First-principles data

At the DFT-r2SCAN level, InPS4 (space group I-4) (+1.5% isotropic strain within the (100) plane) shows a static dielectric constant ε0 of 8.4.

At the DFT-PBE level, Ba2GaTaO6 (space group P4/mmm) shows a static dielectric constant ε0 of 83.5.

According to DFT-PBEsol, ordered Hf0.5Zr0.5O2 (space group I-4m2) has a static dielectric constant ε0 of 14.1. In experiments on Hf0.5Zr0.5O2 (orthorhombic Pca2_1 (ferroelectric), Pca21), the static permittivity is 32 (film, 10 nm, 300 K, capacitance-electric field measurement).

According to DFT-PBE, disilicon dinitride oxide (space group Cmc2_1) (P = 15 GPa) has a static dielectric constant ε0 of 6.3. When Si2N2O (Cmc21) is measured, the static permittivity is 6.1 (ceramic, sintered with lithium oxide additive).

According to DFT-PBEsol, ordered Sc0.75In0.25N (space group C2/m) has a static dielectric constant ε0 of 45.2.

At the DFT-PBEsol level, ordered Mg0.5Zn0.5O (space group P4/mmm) (-3% isotropic strain within the (001) plane) shows a static dielectric constant ε0 of 18.8.

At the DFT-PBE level, lithium zinc thiophosphate (space group I-4) (P = 2 GPa) shows a static dielectric constant ε0 of 7.7.

According to DFT-PBEsol, LiGaSiO4 (space group C2/m) (at 4 GPa) has a static dielectric constant ε0 of 10.3.

According to DFT-PBE, Zn2SSe (space group P3m1) (-0.5% biaxial strain in the (0001) plane) has a static dielectric constant ε0 of 9.8.

At the DFT (LDA) level, anti-K2NiF4-type Ca4P2O (+1.5% isotropic strain within the (110) plane) (remark: doubtful) shows a static dielectric constant ε0 of 32.3.

At the DFT-PBEsol level, cesium titanium(IV) chloride (space group Fm-3m) shows a static dielectric constant ε0 of 6.8.

According to DFT-PBEsol, wurtzite aluminium antimonide (space group P6_3mc) (+1.6% isotropic strain within the (0001) plane) (remark: doubtful) has a static dielectric constant ε0 of 13.4. In the lab, unstrained AlSb (F-43m) shows a static permittivity of 11 (300 K).

At the DFT-PBEsol level, cesium silicofluoride (space group Fm-3m) (+1% strain applied along the [111] axis) shows a static dielectric constant ε0 of 5.7.

At the DFT-PBEsol level, GaAl3N4 (space group P3m1) (-1.6% uniaxial strain along [0001]) shows a static dielectric constant ε0 of 9.0.

According to PBEsol+D4, rock-salt burnt lime (+1% isotropic strain within the (001) plane) has a static dielectric constant ε0 of 16.2. As measured, unstrained CaO (NaCl type, Fm-3m) has a static permittivity of 11.8.

At the DFT-PBEsol level, half-Heusler LiMgP (space group F-43m) (-0.5% uniaxial strain along [110]) shows a static dielectric constant ε0 of 11.4.